Calculated properties

compound & symmetry & case & theory & result & experimental value \\
\hline
In2GaSb3 & P3m1 & - & PBEsol & elastic stiffness c44 19.76 GPa; Poisson's ratio (Voigt–Reuss–Hill average) 0.290; empirically predicted hardness H$_V$ 3.308 GPa; v$_L$ (polycrystal) 3.623 km s⁻¹; aggregate shear-wave velocity V$_S$ 1.971 km s⁻¹; Debye temperature Θ$_D$ from the average sound velocity 204.9 K & - \\
hcp Pd & P63/mmc & - & PBE & average volume per atom 15.4 Å³/atom & Pd (Fm-3m): volume 14.71 Å³/atom (diffraction) \\
Zr4HfO10 & R-3m & at 8 GPa & r²SCAN+D3(BJ) & theoretical band gap E$_g$ 4.04 eV & - \\
ordered WS$_{1.25}$Se$_{0.75}$ & Pm, #6 & Pm site ordering, fraction of unlike pairs = 54% & PBE+D3(BJ) & average volume per atom 18.4 Å³/atom & - \\
epsilon-indium monoselenide & - & (0001) biaxial strain, ε$_∥$ = +2%, ε$_⊥$ = 0 & PBE+D3(BJ) & frequency of the lowest Γ-point optical mode (negative values denote imaginary frequencies) 18.36 1/cm & - \\
W4S3Se5 & Pm & +3.6% shear strain between [010] and [001] & r²SCANh & theoretical band gap E$_g$ 1.39 eV & - \\
Si$_2$CN$_4$ & Aea2, #41 & under biaxial strain of -1% in the (001) plane & PBE & average volume per atom 13.3 Å³/atom & - \\
NaLaZn2Cd2P4 & Pm & +1% uniaxial strain along [010] & HSE06@PBE & theoretical band gap E$_g$ 1.26 eV & - \\